r2SCAN+rVV10 predicts that AlInMgS4 in Imma has a computed minimum direct energy gap of 1.61 eV. When BeH2 (amorphous) is measured, the density is 0.65 g/cm³ (298 K). HSE06+D3 gives beryllium hydride in Ibam a computed minimum direct energy gap of 6.12 eV, a density of 0.66 g/cc and an E_hull (compound itself excluded from the hull) of 64 meV/atom. In experiments on YTaO4 (P2/c), the optical gap is 5.1 eV (at an unstated temperature, from absorption and luminescence, on a powder). In experiments on YTaO4 (C2/c), the optical gap is 5.0 eV (single crystal, absorption edge from Tauc plots of polarized transmittance). HSE06 predicts that M'-type yttrium tantalate has a computed minimum direct energy gap of 6.12 eV and a computed energy gap including spin-orbit interaction of 5.69 eV. HSE06 predicts that V2NbCu7Li2Te12 in Cmm2 has a computed minimum direct energy gap of 1.01 eV. HSE06 predicts that Ca3SrCl8 in Pm-3m has a computed minimum direct energy gap of 6.31 eV. HSE06 predicts that double perovskite MgLa2GeO6 has a computed minimum direct energy gap of 6.11 eV. r2SCANh predicts that NaTiOF3 in Cmc21 has a computed minimum direct energy gap of 3.83 eV, a density of 3.01 g/cc and an E_hull (compound itself excluded from the hull) of 44 meV/atom. HSE06 gives GeSi in P-3m1 a computed minimum direct energy gap of 1.23 eV. In experiments on TlInS2 (C2/c), the band gap is 2.2 eV (indirect). In experiments on TlInS2 (layered, C2/c), the smallest direct gap is 2.58 eV (10 K, absorption and reflection spectroscopy). HSE06 predicts that TlSe-type thallium indium disulfide has a computed minimum direct energy gap of 1.49 eV and a computed energy gap including spin-orbit interaction of 1.28 eV. In the lab, BeO (P63mc) shows a band gap of 10.5 eV (300 K, average over anisotropy). r2SCAN predicts that wurtzite BeO in P63mc has a computed minimum direct energy gap of 8.53 eV. HSE06 predicts that Ba3Si4H2 in C2/c has a computed minimum direct energy gap of 1.32 eV. HSE06 gives PtPdTeS in P42212 a computed minimum direct energy gap of 0.73 eV, a density of 9.14 g/cc and an E_hull (compound itself excluded from the hull) of 181 meV/atom.